Calculated properties

## ZB InP, at 6 GPa
GFN1-xTB (tight binding) results
V/N: 24.8 Å³/atom
measured: InP (F-43m) at ambient pressure: volume 25.41 Å³/atom (diffraction)

## O3-NaScO2 in R-3m, #166, -1% biaxial strain in the (0001) plane
PBEsol results
V/N: 11.4 Å³/atom
measured: unstrained NaScO2 (R-3m): volume 11.77 Å³/atom (diffraction)